Experiment gives TmIn3 (Pm-3m) a volume of 22.10 Å³/atom (diffraction). With r²SCAN, we obtain for TmIn3 (space group Pm-3m) a volume of 23.9 Å³/atom.

When MnSn2 (I4/mcm) is measured, the volume is 19.94 Å³/atom (157 K, diffraction). Calculations on manganese distannide (space group I4/mcm) with PET-OMat (a learned potential that was trained on PBE), at its own relaxed structure and not DFT's yield a volume of 19.4 Å³/atom.

Experiment gives Tl3VS4 (I-43m) a volume of 26.41 Å³/atom (diffraction). With r²SCANh, we obtain for thallium vanadium sulfide (space group I-43m) a volume of 27.3 Å³/atom.

With r²SCAN, we obtain for Ta5Ge3 (space group I4/mcm) a volume of 16.6 Å³/atom.

Experimentally, Cs2CdSn3Se8 (P212121) has a volume of 33.44 Å³/atom (293 K, diffraction). With HSE06, we obtain for Cs2CdSn3Se8 (space group P212121) a volume of 37.2 Å³/atom.

Experimentally, WOCl4 (I4) has a volume of 23.94 Å³/atom (diffraction). Calculations on tungsten oxytetrachloride (space group I4) with optB88-vdW yield a volume of 23.3 Å³/atom.

As measured, MgTa2O6 (P42/mnm) has a volume of 11.38 Å³/atom (diffraction). Calculations on MgTa2O6 (space group P42/mnm) with r²SCAN+D4 yield a volume of 11.3 Å³/atom.

With BEEF-vdW, we obtain for L21 Ru2HfSn a volume of 16.8 Å³/atom.

Experiment gives GaN (P63mc) a volume of 11.52 Å³/atom (diffraction). With r²SCAN, we obtain for zinc-blende gallium nitride a volume of 11.4 Å³/atom.

When Mn2Sb (P4/nmm) is measured, the volume is 18.17 Å³/atom (diffraction). Calculations on tetragonal Mn2Sb (space group P4/nmm) with optB86b-vdW yield a volume of 16.0 Å³/atom.

In experiments on AlO(OH) (Pnma), the volume is 7.37 Å³/atom (diffraction). Calculations on diaspore (AlO(OH)) (space group Pnma) with AM05 yield a volume of 7.3 Å³/atom.

Calculations on Hf2SnC MAX phase (space group P63/mmc) with vdW-DF3-opt2 yield a volume of 17.2 Å³/atom.

In the lab, MnPt (P4/mmm) shows a volume of 14.66 Å³/atom (diffraction). With PET-OMATPES (a learned potential that was trained on r²SCAN), at its own relaxed structure and not DFT's, we obtain for platinum manganese (space group P4/mmm) a volume of 15.0 Å³/atom.

Experimentally, LaCoGe3 (I4mm) has a volume of 18.67 Å³/atom (diffraction). Calculations on LaCoGe3 (space group I4mm) with BLYP yield a volume of 20.2 Å³/atom.

Experimentally, PbSe (Fm-3m) has a volume of 28.45 Å³/atom (120 K, diffraction). Calculations on rock-salt lead selenide (space group Fm-3m) with HSEsol yield a volume of 28.3 Å³/atom.

With optB88-vdW, we obtain for Na3Li(SO4)2·6H2O (space group R3c) a volume of 9.6 Å³/atom.

Measurements on HgIn2Te4 (I-4) find a volume of 33.81 Å³/atom (diffraction). Calculations on defect chalcopyrite HgIn2Te4 (space group I-4) with vdW-DF-cx yield a volume of 34.6 Å³/atom.

With revPBE, we obtain for 3R-indium monoselenide (remark: it relaxed far from the starting structure) a volume of 41.8 Å³/atom.

Experiment gives ZrB2 (P6/mmm) a volume of 10.18 Å³/atom (diffraction). With MACE-MPA-0 (a learned potential that was trained on PBE), at its own relaxed structure and not DFT's, we obtain for AlB2-type zirconium diboride a volume of 10.4 Å³/atom.

Experiment gives ZnGeAs2 (I-42d) a volume of 22.40 Å³/atom (diffraction). With PBE+D3, we obtain for chalcopyrite ZnGeAs2 (space group I-42d) a volume of 22.5 Å³/atom.

In experiments on SbSI (Pnma), the volume is 29.73 Å³/atom (diffraction). Calculations on paraelectric antimony sulfoiodide (space group Pnma) with r²SCAN0 yield a volume of 31.6 Å³/atom.

Measurements on BeAl2O4 (Pnma) find a volume of 8.14 Å³/atom (diffraction). With HSE06, we obtain for olivine-type beryllium aluminate a volume of 8.1 Å³/atom.

In the lab, Th3N4 (R-3m) shows a volume of 16.96 Å³/atom (diffraction). With BLYP, we obtain for thorium(IV) nitride (space group R-3m) a volume of 17.8 Å³/atom.

Measurements on Tl2TeI6 (P21/c) find a volume of 40.12 Å³/atom (diffraction). With PBE, we obtain for Tl2TeI6 (space group P2_1/c) a volume of 44.5 Å³/atom.